{"formula": "Mg4Rh7Ge6", "sg": "No. 229", "xc": "DFT-r2SCAN", "bulk modulus [GPa]": 146}
{"formula": "Sc2Mg2Zr2Nb4CuAl9", "sg": "No. 166", "xc": "DFT-PBEsol", "bulk modulus [GPa]": 115}
{"formula": "SrCa2SiO5", "sg": "No. 160", "xc": "DFT-r2SCAN", "bulk modulus [GPa]": 101}
{"formula": "ScSbO4", "sg": "No. 109", "xc": "r²SCAN+rVV10", "bulk modulus [GPa]": 197}
{"formula": "TiNb2B4", "sg": "No. 71", "xc": "DFT-r2SCAN", "bulk modulus [GPa]": 269}
{"formula": "NaTa12Nb4W5Se2", "sg": "No. 123", "xc": "DFT-r2SCAN", "bulk modulus [GPa]": 159}
{"formula": "K3LiNb4O12", "sg": "P4mm", "xc": "DFT-r2SCAN", "bulk modulus [GPa]": 129}
{"formula": "Rb2GeS3", "sg": "C2/m", "xc": "r²SCAN+rVV10", "bulk modulus [GPa]": 20}
{"formula": "Ti13Si3B20", "sg": "No. 187", "xc": "DFT-PBEsol", "bulk modulus [GPa]": 229}
{"formula": "PbNdMgTaO6", "sg": "R3", "xc": "DFT-r2SCAN", "bulk modulus [GPa]": 123}
{"formula": "RaAcS2", "sg": "No. 227", "xc": "DFT-r2SCAN", "bulk modulus [GPa]": 58}
{"formula": "Nb3GaSi5", "sg": "P3121", "xc": "DFT-r2SCAN", "bulk modulus [GPa]": 177}
{"formula": "BeNiAl3BO8", "sg": "No. 26", "xc": "r²SCAN+U", "bulk modulus [GPa]": 220}
{"formula": "AgCuAl2Te4", "sg": "No. 82", "xc": "DFT-r2SCAN", "bulk modulus [GPa]": 52}
{"formula": "CaLaAlHfO6", "sg": "No. 4", "xc": "DFT-r2SCAN", "bulk modulus [GPa]": 186}
{"formula": "Au3Zn", "sg": "No. 139", "xc": "DFT-r2SCAN", "bulk modulus [GPa]": 147}
{"formula": "NbGaSb", "sg": "No. 129", "xc": "r²SCAN+rVV10", "bulk modulus [GPa]": 130}
{"formula": "cadmium germanium diarsenide", "sg": "No. 33", "lab value": "CdGeAs2 (I-42d): bulk modulus = 69.9 GPa (from the measured elastic constants of Hailing et al. 1982)", "xc": "DFT-r2SCAN", "bulk modulus [GPa]": 61}
{"formula": "zinc titanium nitride", "sg": "No. 4", "xc": "r²SCAN+rVV10", "bulk modulus [GPa]": 170}
{"formula": "LiZn2AlS4", "sg": "No. 7", "xc": "DFT-r2SCAN", "bulk modulus [GPa]": 63}
{"formula": "KPd2", "sg": "No. 63", "xc": "DFT-r2SCAN", "bulk modulus [GPa]": 59}
{"formula": "Pt2GaGeSe8", "sg": "C2/m", "xc": "r²SCAN+D4", "bulk modulus [GPa]": 54}
{"formula": "Li2BiNbO6", "sg": "R3", "xc": "DFT-r2SCAN", "bulk modulus [GPa]": 121}
{"formula": "Zn3BeS4", "sg": "R3m", "xc": "DFT-r2SCAN", "bulk modulus [GPa]": 82}